Computed values

According to r2SCAN+SOC, SrCuIn in C2/m has a density of states within about 0.2 eV of the Fermi energy of 0.501 states/eV per atom.
At the DFT (PBEsol) level, NaLaRuH6 in F-43m, No. 216 (remark: without LO-TO splitting) shows an ω_max(Γ) of 1802 cm-1.
At the HSE06 hybrid DFT level, LiCuHgSiS4 in I-4 shows a theoretical min. direct gap of 2.200 eV.
At the LDA+U level, CoPt3O6 in Cmmm, No. 65 (at 8 GPa) (remark: not the ground state) shows an atomic volume of 10.5 A^3/atom.
According to SG4, Ca6Sn2O in Fm-3m, No. 225 has an atomic volume of 26.0 A^3/atom.
According to r2SCAN+D3(BJ), SrAl2S4 in I422, No. 97 (-1.6% biaxial strain in the (110) plane) has an atomic volume of 22.6 A^3/atom.
According to HSE06 hybrid DFT, MgAgP in P4/nmm has a theoretical min. direct gap of 0.192 eV.
At the HSE06 hybrid DFT level, ZrRuRh2B in P4/mmm, No. 123 (remark: doubtful: it includes the strain energy of another functional's geometry) shows a formation energy from the elements of -0.85 eV per atom.
At the DFT (PBEsol) level, Li4IrO4 in C2/m, No. 12 (remark: not the ground state; doubtful: the gap is so narrow that the bands may be inverted) shows an electron effective mass m* of 1.46 m_e.
At the DFT (PBEsol) level, KLaBaF6 in P3, No. 143 shows an orientationally averaged electronic relative permittivity εr,∞ of 2.553, a n_avg (long-wavelength limit, mean over directions) of 1.598, a refractive index difference ne − no of 0.020 and a lowest optical phonon frequency at Γ (imaginary shown as negative) of 16.92 cm-1.
According to HSE06 hybrid DFT, SnSi3 in Pmmn, No. 59 (-2.25% biaxial strain in the (010) plane, other dimensions held) has a mean distance to the closest neighbouring atom of 2.371 angstrom, a minimum first-shell coordination distance d_min of Sn of 2.517 angstrom and a first-shell Sn bond distance (max.) of 2.569 angstrom.
According to HSE06 hybrid DFT, TaMn4Ru in F-43m, No. 216 (-2% biaxial strain in the (111) plane) has a theoretical VBM–CBM gap of 0.00 eV.
According to bond-order (force field), zinc-blende CdSe in F-43m (+1.5% uniaxial strain along [110]) has an atomic volume of 27.7 A^3/atom. Experiment gives unstrained CdSe (P63mc) a volume of 28.05 Å³/atom (diffraction).
According to PET-MAD-S 1.6 (machine-learned potential), Cd2Si2PSbAs2 in C2, No. 5 (-1% uniaxial strain along [010]) has a lowest optical phonon frequency at Γ (imaginary shown as negative) of 49.07 cm-1.
At the SevenNet-l3i5 (machine-learned potential) level, CaAu2AgZn2 in P-3m1, No. 164 shows a lowest optical phonon frequency at Γ (imaginary shown as negative) of 44.65 cm-1.
According to HISS, Fr2CuAgO4 in Amm2, No. 38 has a theoretical VBM–CBM gap of 3.68 eV.
At the HSE06 hybrid DFT level, InGa4PAs4 in R3m, No. 160 (at 1 GPa) (remark: without LO-TO splitting) shows an ω_max(Γ) of 371 cm-1.
At the DFT (PBEsol) level, AgInI4 in I-4, No. 82 shows an atomic volume of 40.3 A^3/atom.
According to SevenNet-l3i5 (machine-learned potential), PbSnSeS in Pmm2, No. 25 (+3% biaxial strain in the (100) plane, other dimensions held) has a lowest optical phonon frequency at Γ (imaginary shown as negative) of -117.5 cm-1.
At the DFT-LDA level, PbAs2Te4 in R-3m, No. 166 shows a formation energy from the elements of -0.09 eV per atom.
At the HSE06 hybrid DFT level, zinc-blende AlSb (at 2 GPa) shows a theoretical VBM–CBM gap of 1.74 eV. In the lab, AlSb (zincblende, F-43m) at ambient pressure shows a band gap of 1.63 eV.
At the DD-RSH-CAM level, GaAlAs2 in P3m1, No. 156 (+1.5% biaxial strain in the (0001) plane) shows a theoretical min. direct gap of 1.367 eV.
According to r2SCAN meta-GGA, Zn8Sn3GeO16 in Cm, No. 8 has an electron effective mass m* of 0.23 m_e.
At the HSE06+D3 level, H2HgF4 in C2/m, No. 12 (at 6 GPa) (remark: doubtful: two programs disagree under rVV10) shows a b of 4.101 angstrom, a c-axis length of 3.704 angstrom, a mean distance to the closest neighbouring atom of 1.269 angstrom, a minimum first-shell coordination distance d_min of Hg of 2.236 angstrom, a first-shell Hg bond distance (max.) of 2.236 angstrom and a ΔV/V0 of -15.01 %.